Calculated properties

Pt$_{2}$Fe$_{7}$ (space group P$\bar{3}$1m, trigonal) / HSE06 / magnetic moment 2.49 μB/atom
α-Sr2VO4 (space group I4/mmm), +1% biaxial strain in the (001) plane / r²SCAN+rVV10 / magnetic moment 0.14 μB/atom
FeOsRhGe (space group F$\bar{4}$3m, cubic) / PBEsol+SOC / magnetic moment 0.99 μB/atom
MnNiO$_{2}$ (space group Cmmm, orthorhombic), on the lattice of MgNiO2 / N12 / magnetic moment 1.06 μB/atom
Co$_{5}$Pt (space group Cmmm, orthorhombic) / HSE06 / magnetic moment 1.71 μB/atom
Ru$_{2}$Co$_{2}$Ni (space group P2/m, monoclinic) / LDA / magnetic moment 0.70 μB/atom
L12 Fe$_{3}$Ge, +1.6% biaxial strain in the (001) plane, other dimensions held / HSE06 / magnetic moment 2.14 μB/atom [experiment: unstrained Fe3Ge (Pm-3m): net moment = 1.65 μB/atom (by magnetisation measurements)]
Co2Ni3Cu (space group P4/mmm) / PBEsol / magnetic moment 0.85 μB/atom
CaCoOS (space group Cmc2$_{1}$, orthorhombic), +1.5% shear strain between [010] and [100] / HSE06 / magnetic moment 0.00 μB/atom
Heusler Co$_{2}$MnSb (space group Fm$\bar{3}$m, cubic), at 1.5 GPa / HSE06 / magnetic moment 1.50 μB/atom
CaCrMnP$_{2}$ (space group I$\bar{4}$m2, tetragonal), -3% biaxial strain in the (100) plane / r2SCAN / magnetic moment 0.84 μB/atom
NaCrTiS$_{4}$ (space group Cm, monoclinic), at 5 GPa / PBEsol / magnetic moment 0.43 μB/atom
MnAu$_{2}$ (space group Immm, orthorhombic), on the lattice of MnPt2 / TPSS / magnetic moment 1.32 μB/atom [experiment: unstrained MnAu2 (I4/mmm): saturation moment per atom = 1.16 μB (in a saturating field, field-induced ferromagnetic state, above 20 kOe)]
MnNi$_{5}$ (space group Cmmm, orthorhombic) / PBEsol+SOC / magnetic moment 1.02 μB/atom
NbCuCo4 (space group F-43m) / PBEsol+SOC / magnetic moment 0.50 μB/atom
HfV$_{2}$C (space group Cmmm, orthorhombic), on the lattice of HfTi2C / LDA / magnetic moment 0.00 μB/atom
Sc$_{3}$Co$_{6}$Cd$_{2}$In (space group C2/m, monoclinic) / r2SCAN / magnetic moment 0.42 μB/atom
Dy$_{2}$CN$_{2}$O$_{2}$ (space group P$\bar{3}$m1, trigonal), on the lattice of La2CN2O2 / PBEsol+SOC / magnetic moment 1.40 μB/atom
barium manganate(V) (space group R$\bar{3}$m, rhombohedral) / PBEsol+SOC / magnetic moment 0.31 μB/atom
AuNi$_{7}$ (space group Fm$\bar{3}$m, cubic) / LDA (VWN) / magnetic moment 0.49 μB/atom
CrFePd$_{8}$Au$_{2}$ (space group Fmmm, orthorhombic) / r2SCAN (remark: not the ground state) / magnetic moment 0.65 μB/atom
Ni$_{3}$IrCo$_{4}$ (space group C222, orthorhombic) / HISS (remark: doubtful: the cell isn't fully relaxed) / magnetic moment 1.49 μB/atom
WNi$_{4}$ (space group R$\bar{3}$m, rhombohedral), on the lattice of WPd4 / r2SCAN / magnetic moment 0.59 μB/atom
Lu3CoNi2 (space group P4/mmm) / r2SCAN / magnetic moment 0.16 μB/atom
Zr$_{2}$CrAu (space group Fm$\bar{3}$m, cubic), on the lattice of Zr2MoAu / PBEsol / magnetic moment 0.00 μB/atom
CsCl-type MnPd, +1.8% shear strain between [110] and [001] / r2SCAN (remark: not the ground state) / magnetic moment 2.28 μB/atom
Zr3V3C5N (space group P4/mmm) / mTASK / magnetic moment 0.25 μB/atom
TiNiGe (space group P$\bar{6}$m2, hexagonal), on the lattice of TiIrGe / PBEsol (remark: doubtful) / magnetic moment 0.00 μB/atom
CrGaNb$_{2}$O$_{8}$ (space group C2/m, monoclinic) / PBEsol+U / magnetic moment 0.25 μB/atom
ordered FeSn$_{1.5}$Si$_{0.5}$ (space group I4mm, tetragonal) / r2SCAN / magnetic moment 0.68 μB/atom
La$_{2}$Fe$_{2}$MnRhSi$_{4}$ (space group C222, orthorhombic) / optB88-vdW / magnetic moment 0.05 μB/atom
Ta$_{3}$Fe$_{3}$Ni$_{3}$Al$_{2}$Ga (space group Imm2, orthorhombic) / optB86b-vdW / magnetic moment 0.31 μB/atom